Calculated properties

Crystal & Symmetry & Case & Theory & Volume [Å³/atom] & expt. \\
\hline
Ca$_4$MnV$_3$O$_{13}$ & R3m, #160 & - & PBE+U & 12.1 & - \\
Rb$_2$WO$_4$ & C2/m, #12 & (001) plane strained biaxially by +2.25% & GGA-PBEsol & 20.7 & unstrained Rb2WO4 (C2/m): volume = 20.38 Å³/atom (diffraction) \\
PbSrTa$_2$O$_6$ & P4/mmm, #123 & - & PET-OMAD-S (machine-learned potential) & 13.1 & - \\
ordered In$_{0.5}$Ga$_{0.5}$As & Aem2, #39 & uniaxial [001] strain of -1% & revPBE & 27.7 & - \\
FeBiI & Pmn2$_1$, #31 & uniaxial [001] strain of -1.5% & GGA-PBEsol & 23.5 & - \\
Mg3ZnO4 & C2/m & -2.4% biaxial strain in the (001) plane & PET-OMAD-S+D3(BJ) (machine-learned potential) & 8.9 & - \\
Sr3V2O8 & R-3m & -1.2% uniaxial strain along [0001] & r²SCAN & 14.0 & unstrained Sr3V2O8 (R-3m): volume = 14.10 Å³/atom (diffraction) \\
GaBSb2 & R3m & - & GGA-PBEsol & 22.9 & - \\
KF & Fm-3m, #225 & - & GGA-PBEsol & 18.6 & volume = 19.11 Å³/atom (diffraction) \\
ordered NbS$_{0.5}$Se$_{1.5}$ & P3m1, #156 & - & GFN1-xTB (tight binding) & 17.2 & - \\
TiSiO$_4$ & F-43m, #216 & (001) plane strained biaxially by -0.75% & SevenNet-0+D3(BJ) (machine-learned potential) & 20.7 & - \\
ordered Ga$_{0.75}$Al$_{0.25}$P$_{0.75}$As$_{0.25}$ & Cm, #8 & (010) plane strained biaxially by +3% & GGA-PBEsol & 21.7 & - \\